compound	space group	system	method	V/N [A^3/atom]	experimental value
sphalerite-type cadmium selenide	-	-	PBEsol	28.2	CdSe (P63mc): volume 28.05 Å³/atom (diffraction)
α-Zr	P63/mmc	-	PBEsol	22.5	volume 23.28 Å³/atom (diffraction)
STeZn$_{2}$	P3m1, trigonal	-	rSCAN	23.9	-
zinc selenide	-	-	PET-OMAD-S (machine-learned potential)	22.4	volume 22.76 Å³/atom (diffraction)
GeTaV	P3m1, trigonal	-	LDA	15.7	-
aluminum arsenide	-	+1.5% uniaxial strain along [001]	PBEsol	23.0	unstrained AlAs (F-43m): volume 22.67 Å³/atom (diffraction)
Al$_{3}$Cu$_{2}$	P-3m1, trigonal	+2% biaxial strain in the (0001) plane	r²SCAN	15.0	-
NbSiAs	P4/nmm	+2% biaxial strain in the (001) plane	PBE	16.8	unstrained NbSiAs (P4/nmm): volume 16.04 Å³/atom (diffraction)
Hf2Au	I4/mmm	+2.4% biaxial strain in the (001) plane	r²SCAN	20.6	unstrained Hf2Au (I4/mmm): volume 20.19 Å³/atom (diffraction)
C$_{2}$SiTi	P3m1, trigonal	+2.25% uniaxial strain along [11-20]	LDA	11.4	-
rock-salt TiC	Fm-3m	+0.8% biaxial strain in the (110) plane	PET-OMAD-S (machine-learned potential)	10.0	unstrained TiC (Fm-3m): volume 10.13 Å³/atom (diffraction)
Al$_{3}$BN$_{2}$P$_{2}$	P-4m2, tetragonal	+2.4% uniaxial strain along [001]	PBEsol	13.0	-
B$_{2}$NP	P3m1, trigonal	-	PET-OMat-S (machine-learned potential)	8.8	-
Li3Au	Fm-3m	-1.5% uniaxial strain along [001]	PET-OMAD-S (machine-learned potential)	15.0	unstrained Li3Au (Fm-3m): volume 15.64 Å³/atom (diffraction)
zinc aluminate spinel	Fd-3m, cubic	at 12 GPa	rigid-ion Morse (force field)	8.9	ZnAl2O4 (Fd-3m) at ambient pressure: volume 9.44 Å³/atom (diffraction)
rock-salt rubidium hydride	-	-	LDA	24.2	volume 27.35 Å³/atom (298 K, diffraction)
Cs2SnBr5Cl	I4mm	-	PET-OMat-S (machine-learned potential)	39.1	-
hcp barium	P6$_{3}$/mmc, hexagonal	-	r²SCAN	66.4	Ba (Im-3m): volume 62.50 Å³/atom (5 K, diffraction)
L12 Ir$_{3}$Zr	-	-	LDA	14.9	volume 15.33 Å³/atom (diffraction)
CsS2	I4/mmm	-	revPBE	40.2	-
LaP$_{2}$Ru$_{2}$	I4/mmm, tetragonal	-	PW91	17.9	-
CInMg$_{3}$	Pm-3m, cubic	-	PBEsol	17.7	-
cadmium telluride	-	-	PET-OMat-S (machine-learned potential)	36.4	volume 34.01 Å³/atom (diffraction)
lead bromochloride	P4/nmm, tetragonal	-	PBEsol	28.5	-